| formula | symmetry | case | theory | theoretical energy gap [eV] | experiment |
|---|---|---|---|---|---|
| ordered Mg₀.₂₅Zn₀.₇₅O | P3m1 | uniaxial [0001] strain of -3% | r2SCAN meta-GGA | 1.72 | Mg0.25Zn0.75O (alloy, P63mc): band gap = 3.83 eV (film, optical absorption) |
| Heusler TiFe2Sn | Fm-3m | -1.5% biaxial strain in the (001) plane, other dimensions held | DFT (PBE) | 0.00 | - |
| LiSbS₂ | I4₁/amd | - | r²SCAN+D3(BJ) | 0.00 | - |
| ordered Hf₀.₅Ti₀.₅O₂ | P4̄m2 | - | HSE06 hybrid DFT | 3.85 | Hf0.5Ti0.5O2 (orthorhombic, Pbcn): optical gap = 3.42 eV (nanostructure, nanocrystalline sputtered film, allowed indirect transition, optical transmission) |
| B1 LiH | - | uniaxial [110] strain of -3% | HSE06@PBE | 3.72 | - |
| β-Si3N4 | P63/m | +0.5% biaxial strain in the (10-10) plane | PBE+D3 | 4.18 | unstrained Si3N4 (amorphous): band gap = 5.0 eV (approximate value) |
| ordered GaP₀.₄As₀.₆ | I4̄m2 | -0.8% equibiaxial strain in (001) | DFT (PBE) | 0.60 | unstrained GaP0.4As0.6 (alloy, F-43m): band gap = 1.91 eV (300 K) |
| Ta₂S₅ | Pbam | at 3 GPa | DFT (PBEsol) | 0.37 | - |
| rock-salt AgCl | Fm-3m | at 1 GPa | HSE06@PBE | 2.34 | AgCl (Fm-3m) at ambient pressure: band gap = 3.2 eV (indirect) |
| K₂ZnZrO₄ | F4̄3m | - | HSE06@PBE | 3.46 | - |
| ordered In₀.₆Ga₀.₄As | R3m | biaxially strained by +1.6% in the (112̄0) plane, cell otherwise fixed | DFT-LDA | 0.00 | - |
| ThCr2Si2-type KNi₂Se₂ | I4/mmm | at 4.5 GPa | r2SCAN meta-GGA | 0.00 | KNi2Se2 (I4/mmm) at ambient pressure: band gap = 0 eV (a metal, no gap) |